First-principles data

r2SCAN predicts that KNbO₃ (R3, rhombohedral) has a cell volume per atom of 14.9 A^3/atom. As measured, KNbO3 (P4mm) has a volume of 12.98 Å³/atom (diffraction).